DFT results

GGA-PBE gives the In(0 0 1) surface (space group I4/mmm, No. 139) (film thickness 4.6 Å) a work function of 3.85 eV. Experiment gives In (I4/mmm) a work function of 4.12 eV.
GGA-PBEsol gives a neutral As monovacancy (site 1 of 4) in Al5GaAs6 (space group Pmm2, No. 25) (24-atom simulation cell) a mean outward shift of the defect site's first shell of neighbours of -0.273 Å and a largest shift of a host atom of 0.411 Å.
DFT-LDA gives the pseudobrookite-type Ti2MgO5(0 0 1) surface (film thickness 15.2 Å) an ionization energy of 6.43 eV.
PBE+D3(BJ) predicts that a sheet of epsilon-InSe (1-layer) has an ionization energy of 6.00 eV.
GGA-PBEsol gives GaAl3O6 (space group R3) a static dielectric constant of 11.3.
GGA-PBEsol predicts that the CuO(1 0 1) surface (space group P4_2/mmc, No. 131) (film thickness 10.1 Å) has a surface energy of 0.73 J/m².
GGA-PBE gives NaKGeAs2 (space group C2, No. 5) a volume of 29.3 Å³ per atom.
revPBE gives MoWSi4 (space group C2/m, No. 12) (remark: doubtful: it includes the strain energy of another functional's geometry) a formation energy of -0.38 eV per atom.
GGA-PBE predicts that the PtPdSi2(1 0 0) surface (space group Pmn2_1, No. 31) (film thickness 5.4 Å) has a density of states within about 0.2 eV of the Fermi level of 0.413 states/eV per atom.
GGA-PBEsol predicts that Sb substituting for Sn in GeSiCSn (space group R3m) (1 in 7) has a lattice constant a of 3.746 Å, a lattice constant c of 18.29 Å, a mean distance from the doped site to its 3 nearest neighbours of 2.279 Å and a change in volume per atom of 0.732 %.
GGA-PBE gives Al3AgNi (space group P3m1, No. 156) a density of states within about 0.4 eV of the Fermi level of 0.220 states/eV per atom and an energy of mixing from Ag2Al3 and Ni2Al3 in the P-3m1 structure of -11.89 meV/atom.
HSE predicts that a (010) film of SiO2 (around 9 angstroms thick, outermost oxygen swapped out for selenium) has a calculated smallest direct gap of 1.731 eV.
MACE-MPA-0 (machine-learned potential) predicts that NiIrSi2 (space group Pmm2, No. 25) has a bulk modulus of 179 GPa.
RPBE gives the SnGe(1 1 0) surface (space group F-43m, No. 216) (slab thickness 11.0 Å, H-passivated) an electron affinity of 3.93 eV.
PET-MAD-S 1.6 (machine-learned potential) predicts that Zn at the Pt position in Al4Ni3Pt (space group C2/m, No. 12) (1-in-4 replacement) has a substitution energy of 1.74 eV.
revPBE+D3(BJ) gives a neutral Se vacancy in a sheet of GaSe (36-atom cell) a calculated widest gap near the Fermi level of 0.955 eV and a calculated gap between filled and empty levels of 0.955 eV.